{"compound": "In4BNAs4", "space_group": "R3m", "method": "GGA-PBEsol", "formation enthalpy [eV per atom]": 0.2}
{"compound": "C20H14N2", "space_group": "P-1", "system": "external pressure of 3 GPa", "method": "rVV10", "effective mass of electrons [m_e]": 2.33}
{"compound": "Mg2AgAu3Hg10", "space_group": "Cm", "system": "in the unit cell of Mg2AgAu3Zn10", "method": "r²SCAN", "remark": "doubtful", "density of electronic states g(E) within roughly 0.4 eV on either side of the Fermi level [states/eV per atom]": 0.227}
{"compound": "Ba3Tb2O5Cl2", "space_group": "I4/mmm", "system": "under biaxial strain of +1.2% in the (110) plane", "method": "HSE", "remark": "doubtful: the k-points may have missed a band edge, or a crossing of bands", "theoretical band gap E_g [eV]": 3.6}
{"compound": "NaLiB2C2", "space_group": "P-6m2", "system": "[0001] axis strained uniaxially by +2%", "method": "GGA-PBEsol", "ΔE vs. the undeformed cell [meV/atom]": 1.980, "tension-positive uniaxial stress [GPa]": 3.924}
{"compound": "Pd3TeSSe4", "space_group": "P3m1", "method": "r2SCAN+rVV10", "lattice constant a [Å]": 3.780, "c [Å]": 14.67, "density [g/cc]": 7.272, "⟨d_NN⟩ [Å]": 2.531}
{"compound": "HfPtCuIn", "space_group": "F-43m", "method": "PBEsol+SOC", "density of electronic states g(E) within roughly 0.2 eV on either side of the Fermi level [states/eV per atom]": 0.386, "mean magnitude of the group velocity on the Fermi surface [10⁵ m/s]": 4.497}
{"compound": "Rb2ReCl6", "space_group": "Fm-3m", "method": "HSE", "average volume per atom [Å3/atom]": 29}
{"compound": "RaCrS2", "space_group": "P4/nmm", "system": "spins antiparallel between neighbouring (100) planes", "method": "r²SCAN", "average volume per atom [Å3/atom]": 25}
{"compound": "ZnHgSeTe", "space_group": "P3m1", "method": "HSE", "remark": "doubtful: it includes the strain energy of another functional's geometry", "formation enthalpy [eV per atom]": -0.5}
{"compound": "La2NiSb", "space_group": "Pnma", "method": "HSEsol", "average volume per atom [Å3/atom]": 27}
{"compound": "Ca2Pd3Ga", "space_group": "R-3m", "method": "SevenNet-l3i5 (machine-learned potential)", "lowest ω_opt(Γ) (< 0 if imaginary) [1/cm]": 58.78}
{"compound": "BaZn7O8", "space_group": "P3m1", "method": "MACE-MPA-0 (machine-learned potential)", "formation enthalpy [eV per atom]": -1.6}
{"compound": "Mg2NbN3", "space_group": "C2/c", "method": "HSE", "theoretical band gap E_g [eV]": 2.4}
{"compound": "Al2W5", "space_group": "R-3m", "method": "EAM (force field)", "lowest ω_opt(Γ) (< 0 if imaginary) [1/cm]": 118.6}
{"compound": "Cu4Ge", "space_group": "P4/nbm", "method": "GGA-PBEsol", "optical reflectivity at a wavelength of 589 nm [%]": 72.91, "index of refraction n for 589 nm light": 2.126, "absorption index k at 589 nm": 4.649, "index of refraction n for 193 nm light": 0.843, "absorption index k at 193 nm": 2.012}
{"compound": "TiPdGe", "space_group": "Pnma", "system": "external pressure of 5 GPa", "method": "OFR2", "average volume per atom [Å3/atom]": 15, "experiment": "TiPdGe (P-62m) at ambient pressure: volume 15.52 Å³/atom (293 K, diffraction)"}
{"compound": "Cd5Zn3Se6Te2", "space_group": "R3m", "method": "PET-MAD-S 1.6 (machine-learned potential)", "formation enthalpy [eV per atom]": -0.7}
{"compound": "Ta2O5", "space_group": "Pnma", "system": "on the lattice of V2O5", "method": "HSE", "theoretical band gap E_g [eV]": 4.8, "experiment": "unstrained Ta2O5 (phase not stated): band gap 4.0 eV (approximate)"}
{"compound": "Nb4TeS7", "space_group": "P3m1", "method": "r2SCAN+D3(BJ)", "lattice constant a [Å]": 6.799, "c [Å]": 6.110, "density [g/cc]": 4.912, "⟨d_NN⟩ [Å]": 2.494, "smallest first-neighbour distance of niobium [Å]": 2.463, "longest center-to-vertex distance in the Nb coordination polyhedron [Å]": 2.790}
{"compound": "CdZnS2", "space_group": "P4/mmm", "system": "in the unit cell of CdZnSe2", "method": "PET-OMAD-S (machine-learned potential)", "VRH shear modulus G [GPa]": 24.22, "modulus of elasticity (Hill average) [GPa]": 61.65, "elastic tensor component C11 [GPa]": 84.58, "elastic tensor component C12 [GPa]": 14.92, "elastic tensor component C13 [GPa]": 35.71, "elastic tensor component C33 [GPa]": 64.51}
{"compound": "Ru2As3P", "space_group": "Pm", "system": "under biaxial strain of -2.4% in the (001) plane", "method": "HSE", "longest center-to-vertex distance in the As coordination polyhedron [Å]": 2.485, "ε_⊥ (normal to the (001) plane) [%]": 0.956}
{"compound": "PrScSb", "space_group": "I4/mmm", "method": "r²SCAN", "formation enthalpy [eV per atom]": -1.2}
{"compound": "SnTaSe4", "space_group": "C2/m", "method": "rev-vdW-DF2", "average volume per atom [Å3/atom]": 25}
{"compound": "C8H7BrSe2", "space_group": "P-1", "method": "HSE06+D3", "theoretical E_g^dir [eV]": 1.737, "direction-averaged hole mass m_h (harmonic mean) [m_e]": 1.919}
{"compound": "Ti2Ir3Ru3", "space_group": "P-3m1", "method": "DFT-LDA", "density of electronic states g(E) within roughly 0.4 eV on either side of the Fermi level [states/eV per atom]": 1.000}
{"compound": "Ga2Al4N3As3", "space_group": "P3m1", "method": "PET-OMAD-S (machine-learned potential)", "average volume per atom [Å3/atom]": 16}
{"compound": "GaVO4", "space_group": "P2/c", "system": "on the lattice of GaTaO4", "method": "RS-DDH", "absorption edge at α = 10 μm⁻¹ [eV]": 2.993, "optical reflectivity at a wavelength of 589 nm [%]": 22.70, "index of refraction n for 589 nm light": 2.820, "absorption index k at 589 nm": 0.000, "index of refraction n for 193 nm light": 2.025, "absorption index k at 193 nm": 1.268}
{"compound": "Ag6Sn", "space_group": "R-3m", "method": "HSE", "density of electronic states g(E) within roughly 0.2 eV on either side of the Fermi level [states/eV per atom]": 0.231}
{"compound": "SnGe5S6", "space_group": "P2/m", "method": "HSE", "theoretical band gap E_g [eV]": 0.0}
{"compound": "L21 Mn2VAl", "method": "PET-OMat-S (machine-learned potential)", "average volume per atom [Å3/atom]": 12}
{"compound": "Sn3Si2C3", "space_group": "Fmm2", "method": "GGA-PBEsol", "formation enthalpy [eV per atom]": 0.6}